Calculated properties

crystal; space group; system; method; volume [Å³ per atom]; measured
HfGa; C2/c; no spin; r2SCAN meta-GGA; 18.6; HfGa (Pbcm): volume 18.35 Å³/atom (diffraction)